Compound, Symmetry, Case, Functional, Remark, Result, lab value
ordered Ga0.5Al1.5O3, Pc, fluorine interstitial (F_i), "the study of a defect (r2SCAN, against HSE06's band edges)", -, "ΔHf of the defect at EF = E_VBM + Eg/2 in its most favorable growth limit 5.08 eV; formation energy of interstitial F at mid-gap, referenced to elemental F 2.13 eV", -
Nb4MnAlSi2, I4/mcm, compare: mixture, PBEsol, -, volume calculated with the PBEsol functional 15.18 Å³/atom; formation energy calculated with the PBEsol functional -0.477 eV per atom; highest PBEsol on-site magnetic moment 1.99 Bohr magnetons, -
LiWN2, P6_3/mmc, -, r2SCAN, the magnetic order is undecided, maximum magnetic moment on an individual atom 0.16 Bohr magnetons; magnetisation μ0M 0.15 T; absolute spin polarisation at the Fermi level 51 %, -
alpha-LiGaO2, R-3m, (10-14) surface, r2SCAN, -, surface energy 0.89 J/m2, -
Dy2Ni4H, Imm2, -, r2SCAN, -, mass per unit volume 10.01 g/cm3; D(EF) 0.468 per eV per atom, -
SnTe, P6_3mc, -, r2SCAN, -, electronic contribution to the dielectric constant from r2SCAN 18.65, SnTe (Fm-3m): electronic permittivity = 45
Co2Al2Ge, P-3m1, -, r2SCAN, -, V/N 13.2 Å³/atom, -
Cu2InBS4, I-4, (101) face, "HSE06, as a correction to r2SCAN+rVV10", -, ionisation energy calculated with HSE06 6.07 eV; electron affinity χ of the lowest-energy surface calculated with HSE06 3.58 eV, -